DFT results

Within r2SCAN, CsScCdCl6 (P312) is found to have a ΔEf of -2.09 eV/atom.
Within BLYP, Mg2MoWSe8 (P2) (remark: doubtful: it includes the strain energy of another functional's geometry) is found to have a ΔEf of -0.48 eV/atom.
In the lab, Ba2TiO4 (P21/c) shows a formation enthalpy of -2243 kJ/mol. Within HSE06, Ba2TiO4 (barium orthotitanate) (P21/c) is found to have a ΔEf of -3.13 eV/atom.
Within N12, V8Ru (I4/mmm) (remark: doubtful: it includes the strain energy of another functional's geometry) is found to have a ΔEf of -0.14 eV/atom.
MnHfSb2 (P-3m1) was studied in PET-OMat-S (machine-learned potential), where its ΔEf equals -0.25 eV/atom.
Within LDA, SnNbVS6 (P3m1) (remark: doubtful: it includes the strain energy of another functional's geometry) is found to have a ΔEf of -0.84 eV/atom.
Within LDA, USeTe (Pnma) (remark: doubtful: it includes the strain energy of another functional's geometry) is found to have a ΔEf of -0.80 eV/atom.
Within AM05, W2Mo4AlGa (Pmmm) (remark: doubtful: it includes the strain energy of another functional's geometry) is found to have a ΔEf of -0.16 eV/atom.
Cd4HgO5 (C2/m) was studied in r2SCAN, where its ΔEf equals -1.05 eV/atom.
VMo3Ga2C2 (P3m1) was studied in LDA (remark: doubtful: it includes the strain energy of another functional's geometry), where its ΔEf equals -0.27 eV/atom.
Within TM, HfPtSi (P21/m) (remark: doubtful: it includes the strain energy of another functional's geometry) is found to have a ΔEf of -1.18 eV/atom.
Within LDA, MnGeCl4 (C2/m) (remark: doubtful: it includes the strain energy of another functional's geometry) is found to have a ΔEf of -0.97 eV/atom.
CoCu3Al (I4mm) was studied in PBEsol, where its ΔEf equals 0.02 eV/atom.
A freestanding sheet of InAlS2Se (Cmc21) (1 layer) was studied in SCAN+rVV10 (remark: doubtful: it includes the strain energy of another functional's geometry), where its ΔEf equals -0.93 eV/atom.
Ba3NiO4 (R-3c) was studied in SCAN+rVV10 (remark: doubtful: it includes the strain energy of another functional's geometry), where its ΔEf equals -2.48 eV/atom.
Ni5Al3 (Cmmm) was studied in PBEsol, where its ΔEf equals -0.58 eV/atom.